First-principles data

Ag3Sn4 [R-3m]
functional: vdW-DF2
remark: doubtful: it includes the strain energy of another functional's geometry
formation energy per atom: 0.38 eV atom⁻¹

GaSiO3 [P-31m], shear strain of +0.75% between the [1-100] and [0001] directions
functional: PBEsol
directional harmonic mean hole mass ⟨1/mh*⟩⁻¹: 0.575 m0
total energy per atom referenced to zero strain: 0.086 meV atom⁻¹
stress in shear: 0.312 GPa

Ta5Fe [Cmmm]
functional: MACE-MPA-0 (machine-learned potential)
remark: without LO-TO splitting
ω_max(Γ): 196 cm^-1

Ti2GeN [P6_3/mmc]
functional: r2SCAN
volume: 12.8 Å3/atom

Ti2Nb2CrN5 [R-3m], R-3m-type order, 29% pairs of dissimilar atoms
functional: PBEsol
lattice parameter a: 3.007 Å
lattice constant c: 36.77 Å
mass per unit volume: 6.984 g/cm³
avg. NN distance rNN: 2.111 Å

Sc2Si4O11 [P-1], -0.8% uniaxial deformation along [100]
functional: r2SCAN+D3(BJ)
d_max from Sc to its first coordination shell: 2.085 Å
mean strain normal to the load axis: 0.238 %

NaGaTe2 [Cccm]
functional: HSEsol
computed smallest direct gap: 1.239 eV

In4AgAl3 [P4/mmm]
functional: r2SCAN+SOC
density of states N(E) averaged over approximately EF ± 0.2 eV: 0.367 states/eV per atom

AuCu2Al [P4/mmm]
functional: MACE-MPA-0 (machine-learned potential)
volume: 14.0 Å3/atom

MgSc4Ir2 [R-3m]
functional: HSE03
volume: 19.8 Å3/atom

Co8Ru [I4/mmm]
functional: MACE-MPA-0 (machine-learned potential)
volume: 11.3 Å3/atom

InGa2TeSe2 [P3m1], under an applied pressure of 0.5 GPa
functional: MACE-MPA-0+D3(BJ) (machine-learned potential)
volume: 27.5 Å3/atom

FeWO4 [P-1], lattice fixed to that of CuWO4
functional: r2SCAN
net magnetization: 0.67 μ_B/atom

GeBi2Te4 [R-3m], under uniaxial strain of -3.6% in the [11-20] direction, other dimensions fixed
functional: TASK
computed smallest direct gap: 0.796 eV
experimental value: unstrained GeBi2Te4 (R-3m): band gap 0.18 eV

Ba3HfZr2As6 [C2/m], lattice fixed to that of Ba3HfZr2P6
functional: HSE06
computed energy band gap: 0.00 eV

ordered BaHf0.5Zr0.5F6 [C222], (100) in-plane biaxial strain of +1.5%
functional: r2SCAN
remark: doubtful
directional harmonic mean hole mass ⟨1/mh*⟩⁻¹: 1.873 m0

Hf2Ge [I4/mcm], -1.5% uniaxial strain along [110]
functional: r2SCAN+D3(BJ)+SOC
volume: 18.8 Å3/atom

HfTi2NiSi4 [Pm]
functional: MACE-MPA-0 (machine-learned potential)
formation energy per atom: -0.59 eV atom⁻¹

ordered Cd0.75Hg0.25S0.25Se0.75 [Pm]
functional: PET-OMAD-S (machine-learned potential)
bulk elastic modulus: 53 GPa

FePd3B4 [Pmm2], up-up-down magnetic order
functional: MS-B86bl
remark: doubtful
energy relative to the FM-initialized state: 3.192 meV per Fe atom

Ag2CuPO4 [P1], +0.8% uniaxial deformation along [001]
functional: ωB97X
computed smallest direct gap: 7.215 eV

Hf5Mn4Fe [P4/mmm]
functional: r2SCAN
remark: doubtful
minimum optical phonon frequency ω_min at the Γ point (imaginary modes negative): 39.99 cm^-1

C10H12N2O8S2 [P-1], (001) in-plane biaxial strain of +1%
functional: PET-OMat-S+D3(BJ) (machine-learned potential)
total energy per atom referenced to zero strain: 0.110 meV atom⁻¹
avg. in-plane stress (+ = tension): 0.126 GPa

VSi2 [I4/mmm]
functional: PBEsol+DMFT
computed energy band gap: 0.00 eV
experimental value: VSi2 (P6222): band gap 0 eV (a metal, no gap)

FeNi2B [Pnma]
functional: PET-OMat-S (machine-learned potential)
bulk elastic modulus: 218 GPa

GeSiC [Ima2], under an applied pressure of 9 GPa
functional: PBEsol
volume: 12.5 Å3/atom

LiMgAsO4 [I-4]
functional: HSE06
minimum optical phonon frequency ω_min at the Γ point (imaginary modes negative): 200.8 cm^-1

FeBi2PbO6 [R3], R3-type order, 100% pairs of dissimilar atoms
functional: PBEsol
net magnetization: 0.40 μ_B/atom

La6In2N [Fm-3m]
functional: MACE-MPA-0 (machine-learned potential)
formation energy per atom: -0.59 eV atom⁻¹

TeI [P-1]
functional: PET-OMAD-S+D3(BJ) (machine-learned potential)
volume: 33.3 Å3/atom
experimental value: TeI (C2/m): volume 37.97 Å³/atom (diffraction)

RbPbBi [P63mc], +3% biaxial strain in the (11-20) plane
functional: GW (G0W0@HSE06)
computed smallest direct gap: 0.604 eV

CuO [P3m1]
functional: PBEsol
optical reflectance for 589 nm light: 37.79 %
refractive index at 589 nm: 1.180
optical extinction coefficient at a wavelength of 589 nm: 1.683
refractive index at 193 nm: 1.695
optical extinction coefficient at a wavelength of 193 nm: 0.584
experimental value: CuO (tenorite, C2/c): refractive index 2.63 (at 589 nm)